DFT results

We ran HISS on Y$_3$FeGa$_5$ (P$\bar{6}$2m) and found that its net magnetization is 0.36 μ_B/atom.

When MoSeTe (Cm) (biaxially strained by -0.5% in the (100) plane) is calculated with DFT (LDA), the volume is 22.2 A^3/atom.

When Sn$_4$TiSSe$_9$ (P3m1) is calculated with r²SCAN+rVV10 (remark: doubtful), the m$_e$* is 0.43 mₑ.

We ran DFT-PBEsol on Sn$_2$TiO$_4$ (P4$_2$/mbc) (under uniaxial strain of -1.5% in the [110] direction) and found that its volume is 15.1 A^3/atom.

We ran WC on Mg2PbSe2Te (Cmc21) (on the lattice of Mg2CdSe2Te) and found that its harmonic average of the effective mass of holes over crystal directions is 0.748 mₑ.

We ran DFT (r2SCAN) on MnAu$_2$ (C2/m) (cell parameters taken from MnPd$_2$) and found that its density of states within about 0.2 eV of the Fermi energy is 0.374 states/eV per atom and its largest local spin magnetic moment μ$_{spin}$ is 4.069 Bohr magnetons. In experiments on unstrained MnAu2 (I4/mmm), the ordered moment is 3.6 μB (powder, for Mn, 0 K, neutron diffraction).

We ran DFT (r2SCAN) on RuRh2In3 (P4/mmm) and found that its E$_f$ is -0.36 eV/atom.

When Sc$_3$AlO$_6$ (R3) (pressure: 9 GPa) is calculated with DFT (r2SCAN) (remark: doubtful), the m$_e$* is 2.29 mₑ.

When Ti$_2$MnCdC (I4/mmm) (cell parameters taken from Sc$_2$MnCdC) is calculated with HSE12s, the density of states within about 0.4 eV of the Fermi energy is 0.404 states/eV per atom, the electron spin polarization in an energy window around E$_F$ is 14.92 % and the largest local spin magnetic moment μ$_{spin}$ is 3.853 Bohr magnetons.

When MoAs$_2$ (Cmc2$_1$) (biaxially strained by +1% in the (001) plane) is calculated with hybrid DFT (HSE06), the density of states within about 0.2 eV of the Fermi energy is 0.099 states/eV per atom.

When Mg$_2$Au$_3$Ag$_4$ (C2/m) is calculated with MS-PBEl, the volume is 17.2 A^3/atom.

When LiLa2RuO6 (P21/c) (+1% uniaxial strain along [100]) is calculated with DFT-PBEsol, the largest local spin magnetic moment μ$_{spin}$ is 1.866 Bohr magnetons, the E$_{strain}$ is 0.456 meV atom⁻¹ and the σ$_{uniaxial}$ (tensile > 0) is 1.348 GPa. Experiment gives unstrained LiLa2RuO6 (P21/c) an ordered moment of 2.2 μB (powder, for Ru, neutron diffraction).